{"formula": "antigorite (Mg48Si34O85(OH)62)", "xc": "r2SCAN+rVV10", "formation enthalpy [eV/atom]": -2.49, "experiment": "formation enthalpy = -71425 kJ/mol (antigorite, 298.15 K)"}
{"formula": "FeI2 (iron diiodide)", "sg": "#164", "xc": "revPBE", "remark": "it relaxed far from the starting structure", "formation enthalpy [eV/atom]": -0.11, "experiment": "formation enthalpy = -0.361 eV/atom (298 K)"}
{"formula": "Heusler Co2TiSn", "sg": "#225", "xc": "HSEsol", "formation enthalpy [eV/atom]": -0.47, "experiment": "formation enthalpy = -154 kJ/mol (powder, 298 K, high-temperature direct synthesis calorimetry)"}
{"formula": "NaAsS2", "sg": "#14", "xc": "hybrid DFT (HSE06)", "formation enthalpy [eV/atom]": -0.66}
{"formula": "Cs2ZnGe3Te8", "sg": "P212121", "xc": "MS2", "formation enthalpy [eV/atom]": -0.43}
{"formula": "Y-Pb compound Y5Pb3", "sg": "#193", "xc": "LAK", "formation enthalpy [eV/atom]": -0.60, "experiment": "formation enthalpy = -519 kJ/mol (give or take 0.037, by direct synthesis calorimetry)"}
{"formula": "rock-salt cobaltous oxide", "xc": "revPBE", "formation enthalpy [eV/atom]": -0.50, "experiment": "formation enthalpy = -237.9 kJ/mol"}
{"formula": "Ba(IO3)2·H2O", "sg": "#15", "xc": "revTPSS", "formation enthalpy [eV/atom]": -1.01, "experiment": "formation enthalpy = -1337 kJ/mol for Ba(IO3)2(H2O), or -1.155 eV/atom (monoclinic, 298 K)"}
{"formula": "bismuth cadmium sulfide Bi2CdS4", "sg": "#12", "xc": "hybrid DFT (HSE06)", "formation enthalpy [eV/atom]": -0.46}
{"formula": "orthorhombic holmium ferrite", "xc": "PBE0", "formation enthalpy [eV/atom]": -2.80, "experiment": "formation enthalpy = -2.828 eV/atom (298.15 K, solid-state electrochemical cells and DSC)"}
{"formula": "cesium copper niobium selenide Cs2CuNbSe4", "sg": "#70", "xc": "DFT (LDA)", "formation enthalpy [eV/atom]": -0.97}
{"formula": "Sc-Au compound ScAu", "sg": "#221", "xc": "DFT (PBE)", "formation enthalpy [eV/atom]": -0.81, "experiment": "formation enthalpy = -152 kJ/mol"}